Calculated properties

Compound, Symmetry, System, Functional, Result, observed
monoclinic MgZn2N2, C2/m, -, HSE06, theoretical electronic band gap 0.95 eV, -
trigonal Nb2B2C, P-3m1, -, r²SCAN with the coupling to phonons, electronic heat capacity coefficient γel (r2SCAN functional) 5.60 mJ/(mol K²), -
orthorhombic AuAlTe2, Ibam, temperature: 300, Boltzmann equation in r²SCAN+rVV10, "mean ratio of phonon line width to phonon frequency at room temperature (DFT-BTE, r2SCAN) 10.01 %", -
AcP, P63/mmc, -, HSE06, theoretical direct band gap 0.83 eV, -
rhombohedral Ca3As2O6, R-3, (10-11) surface, r²SCAN, IP 5.57 eV, -
rock-salt GaTe, Fm-3m, (311) surface, r²SCAN+rVV10, work function 4.94 eV, -
alpha-nickel monosulfide, -, start: r²SCAN, DFT (r²SCAN), energy gap Eg of the r²SCAN calculation used as input to G₀W₀ 0.72 eV, -
hexagonal K3Ta3O6(BO3)2, P-62m, -, r²SCAN, cell volume per atom 13.1 Å3/atom, volume = 13.02 Å³/atom (diffraction)
orthorhombic AgAl(AsO4)F, Pnna, -, r²SCAN+rVV10, shear modulus μ 52 GPa; elastic modulus (E) 133 GPa, -
cubic Li2CaAl, Fm-3m, -, r²SCAN, theoretical density 1.60 g/cm3; energy relative to competing phases 22 meV per atom; E_coh 2.34 eV atom⁻¹; Fermi-level density of states 0.71 per eV per atom, -
rhombohedral MgAl2Te4, R-3m, -, r²SCAN+rVV10, B0 29 GPa, -
orthorhombic RbAsOF2, P2_12_12_1, (1 0 1) surface, r²SCAN, surface formation energy 0.19 J/m², -
orthorhombic perovskite sodium magnesium hydride, -, -, r²SCAN, cell volume per atom 11.4 Å3/atom, volume = 11.39 Å³/atom (diffraction)
AgNiVO4, Pnma, -, r²SCAN+U, largest atom-resolved magnetic moment 1.69 μ_B; magnetization 0.00 T; energetic preference for ferromagnetism over the lowest-lying alternative ordering -3 meV per magnetic atom, -
Sr6CaBi2F10, I4/mmm, (107) surface, r²SCAN, work function 2.38 eV, -
Li3Pd2CuH9, P-3m1, temperature: 10, "self-consistent phonons (a learned potential corrected by r²SCAN, on DFT's structure as the potential relaxed it when warm)", "static ω_min in the supercell (SCPH, r2SCAN-corrected ML potential, T = 10 K) 66 cm⁻¹; static frequency of the softest cell-doubling mode at 10 K (SCPH, r2SCAN-corrected potential) 78 cm⁻¹; static SCPH frequency of the lowest zone-center optical mode at 10 K using an r2SCAN-corrected MLIP 141 cm⁻¹; anharmonicity score σ^A with quantum zero-point fluctuations at 10 K from SCPH using an r2SCAN-corrected machine-learned potential 0.37; equilibrium volume at 10 K (SCPH, r2SCAN-corrected MLIP) 8.29 Å3/atom; vibrational contribution to the free energy at 10 K by SCPH with an interatomic potential corrected to the r2SCAN level 112.7 meV per atom", -
CuPt-type PtAg, -, -, r²SCAN, cell volume per atom 16.0 Å3/atom, -
orthorhombic ScCoB2, Pnma, -, r²SCAN, formation energy from the elements -0.66 eV atom⁻¹, -
monoclinic Zr4TiSnO12, P2_1, (2 1 -1) surface, r²SCAN, surface formation energy 1.29 J/m², -
tetragonal SrCa4Se3, I4mm, -, PBEsol, formation energy from the elements -1.48 eV atom⁻¹, -
ZrTi, P-6m2, -, "r²SCAN, from the Fermi surface", ⟨ωp⟩ 2.74 eV, -
rhombohedral ordered GeTe0.25Se0.75, R3m, -, HSE06 with spin-orbit coupling, "HSE06 lowest direct band gap minus fundamental band gap, both including spin–orbit coupling 0.06 eV; overall single-axis fraction of the VBM spin texture (HSE06) 50 %; valence-band-edge valley splitting calculated with HSE06 0.000 meV; Rashba character of the spin texture around the conduction band minimum in HSE06 0.00 %; HSE06 Rashba fraction of the VBM spin texture 100 %", -
Be3Al2GeSe4, C2, -, r²SCAN+rVV10, cell volume per atom 19.5 Å3/atom, -
MgNi3CoO8, P-1, -, r²SCAN+U, formation energy from the elements -1.20 eV atom⁻¹, -